compound & space group & case & method & remark & result & experimental value \\
\hline
HfVO4 & P4/mmm & at 9 GPa & DFT-PBEsol & - & cell parameter a 3.417 Å; c-axis length 4.805 Å; theoretical density 8.686 g/cc; avg. NN distance r_NN 2.067 Å; shortest O nearest-neighbour distance 2.056 Å; maximum first-shell bond length around oxygen 2.516 Å & - \\
BaAl2B2O7 & R32 & - & DFT-PBEsol & without LO-TO splitting & highest phonon wavenumber at q = 0 (without LO–TO splitting) 1276 cm⁻¹ & - \\
CdHg5Se6 & C2 & - & DFT-PBE & - & E_f -0.26 eV atom⁻¹ & - \\
NiTi & P21/m & - & DFT-r2SCAN & without LO-TO splitting & highest phonon wavenumber at q = 0 (without LO–TO splitting) 256 cm⁻¹ & - \\
Mn4BAs2 & P-62m & - & DFT-PBE & - & cell parameter a 9.700 Å; c-axis length 3.220 Å & - \\
BiSb3SeTe5 & Cm & - & rSCAN & doubtful: it includes the strain energy of another functional's geometry & E_f -0.10 eV atom⁻¹ & - \\
Ge2Sb2S5 & - & two-dimensional (2D) nanosheet & DFT-PBE & - & electron affinity 4.92 eV & - \\
spinel CdAl2O4 & Fd-3m & +0.8% uniaxial strain along [001] & DFT-PBEsol & - & mean atomic volume 10.6 Å^3/atom & - \\
Au3Fe & C2/m & - & DFT-PBE & - & DOS near E_F (about ±0.2 eV) 0.730 states/eV per atom; mean Fermi velocity ⟨v_F⟩ 3.827 10⁵ m/s; spin polarization around the Fermi energy -63.43 %; highest spin magnetic moment among all atomic sites 3.038 Bohr magnetons & Au3Fe (alloy, Fm-3m): ordered moment = 3 μB (for Fe, SQUID magnetometry) \\
TaS2 & - & sheet, on the lattice of TaSe2 & MACE-MPA-0 (machine-learned potential) & without LO-TO splitting & highest phonon wavenumber at q = 0 (without LO–TO splitting) 340 cm⁻¹ & - \\
Ge2SiN4 & Pm & +3% biaxial strain in the (001) plane & HSE06@PBE & - & calculated direct band gap 4.003 eV & - \\
Fe2Co5Ni3 & P3m1 & - & DFT-PBEsol & - & DOS near E_F (about ±0.2 eV) 1.186 states/eV per atom; spin polarization around the Fermi energy -54.19 %; highest spin magnetic moment among all atomic sites 2.127 Bohr magnetons & - \\
HfW & Cmmm & - & DFT-PBE & - & DOS near E_F (about ±0.2 eV) 1.187 states/eV per atom; mean Fermi velocity ⟨v_F⟩ 4.982 10⁵ m/s; modulus of rigidity (Hill average) 60.26 GPa; Hill-averaged Young's modulus 162.8 GPa; Poisson's ratio (Hill) 0.350; polycrystalline P-wave velocity 4.001 km/s & - \\
Pb2ZrSnO6 & Pmm2 & - & DFT-PBEsol & - & E_f -2.04 eV atom⁻¹ & - \\
Hf3TiS8 & Cmmm & - & DFT (LDA) & - & calculated bandgap energy 0.00 eV & - \\
TaW3Mo2 & Amm2 & +2.25% shear strain between [100] and [001] & DFT-r2SCAN & - & DOS near E_F (about ±0.2 eV) 0.402 states/eV per atom; strain energy per atom 3.288 meV per atom; τ_shear 2.825 GPa & - \\
Rh & - & - & CHGNet 0.3.0 (machine-learned potential) & - & modulus of rigidity (Hill average) 55.78 GPa; Hill-averaged Young's modulus 154.6 GPa; second-order elastic constant C11 272.2 GPa; second-order elastic constant C12 203.1 GPa; second-order elastic constant C44 76.93 GPa; Poisson's ratio (Hill) 0.386 & shear modulus = 150 GPa (298 K), Young's modulus = 372 GPa (fcc), C11 = 412.6 GPa (single crystal, 300 K), C12 = 194 GPa (fcc, 300 K), C44 = 184 GPa (single crystal), Poisson's ratio = 0.26 (fcc, 298 K, annealed) \\
SnSi4C3Ge2 & I-4m2 & - & DFT-PBE & - & E_f 0.42 eV atom⁻¹ & - \\
ZrTiSe4 & I-4m2 & +4.5% biaxial strain in the (001) plane, other dimensions held & DFT (LDA) & doubtful & DOS near E_F (about ±0.2 eV) 0.195 states/eV per atom & - \\
AuNiZn2 & Fm-3m & - & DFT-PBEsol & - & lowest Γ-point phonon frequency excluding acoustic modes (imaginary reported as negative) 115.2 cm⁻¹ & - \\
Pb2HfTiO6 & Imm2 & - & MACE-MPA-0 (machine-learned potential) & - & bulk modulus B 116 GPa & - \\
Cd2Sn4S3Se3 & P2/m & +3% biaxial strain in the (100) plane, other dimensions held & DFT-PBE & - & calculated direct band gap 0.180 eV & - \\
SnGeSi2O8 & C2 & - & rigid-ion Morse (force field) & - & mean atomic volume 19.6 Å^3/atom & - \\
Na4FeO3 & Cc & +2% uniaxial strain along [001] & DFT-r2SCAN & - & magnetic moment 0.50 μ_B/atom & - \\